ilmenite-type ZnSnO3 [R-3], Fe substituting for Sn, 1 in 8 / r2SCAN / unit-cell parameter a: 5.265 Å / c: 14.03 Å / average distance from the impurity site to the 6 nearest atoms: 1.969 Å / relative variation of the volume per atom: -1.524 %
ordered Ba₀.₅Ca₀.₅TiO₃ [No. 25] / HSE06 / unit-cell parameter a: 3.879 Å / cell length b: 5.573 Å / c: 5.638 Å / volumetric mass density: 5.029 g/cc / mean NN distance: 2.011 Å / average nearest-neighbor distance around Ca (CN = 11): 2.735 Å
CsC [Pnma] / HSE06 / unit-cell parameter a: 9.659 Å / cell length b: 5.035 Å / c: 10.47 Å; vs experimental value: a = 9.545, b = 5.001, c = 10.374 Å (on the paper's own axes)
RbIO3 [Pmn21], F substituting for O (2-fold site), 1 in 24 / HSE06 / unit-cell parameter a: 6.423 Å / cell length b: 4.652 Å / c: 6.494 Å / d_avg (doped site to nearest atom): 2.481 Å / relative variation of the volume per atom: 1.003 %
ordered Ag₂Cu₂TiSe₀.₅S₃.₅ [No. 8], dopant pair: middle / HSE06 / unit-cell parameter a: 24.88 Å / cell length b: 7.935 Å / c: 7.945 Å / closest separation of the Se atom pair: 5.615 Å
Ca₃NSb [No. 194], Te-for-Sb substitution, 1 out of 6 / r2SCAN / unit-cell parameter a: 6.847 Å / c: 6.015 Å / average distance from the impurity site to the 12 nearest atoms: 3.595 Å / relative variation of the volume per atom: 0.671 %
ZrRuFeSn [F-43m] / r2SCAN / unit-cell parameter a: 6.333 Å / volumetric mass density: 9.592 g/cc / mean NN distance: 2.742 Å / shortest interatomic distance d_min: 2.742 Å
RuCoNi₆Si₈ [No. 6], Ge-for-Si substitution (site 7 of 8), 1 out of 16 / r2SCAN / unit-cell parameter a: 5.863 Å / cell length b: 3.126 Å / c: 10.61 Å / average distance from the impurity site to the 8 nearest atoms: 2.453 Å / relative variation of the volume per atom: 0.713 %
ordered KPbAs₀.₅Sb₀.₅ [No. 156], Ge-for-Sb substitution, 1 out of 4 / r2SCAN / unit-cell parameter a: 4.412 Å / c: 12.53 Å / average distance from the impurity site to the 3 nearest atoms: 2.813 Å / relative variation of the volume per atom: -1.769 %
Mg₄TiSiO₈ [No. 12] / r2SCAN / unit-cell parameter a: 10.17 Å / cell length b: 5.854 Å / c: 5.826 Å
PtAuGa2 [Pmc21] / r2SCAN / unit-cell parameter a: 3.586 Å / cell length b: 6.388 Å / c: 5.848 Å / volumetric mass density: 13.18 g/cc / mean NN distance: 2.536 Å / shortest interatomic distance d_min: 2.503 Å
Cs3KAg2Sb2 [Pm] / HSE06 / unit-cell parameter a: 6.899 Å / cell length b: 6.720 Å / c: 7.421 Å / volumetric mass density: 4.513 g/cc / mean NN distance: 3.273 Å / conventional-cell β: 106.4 deg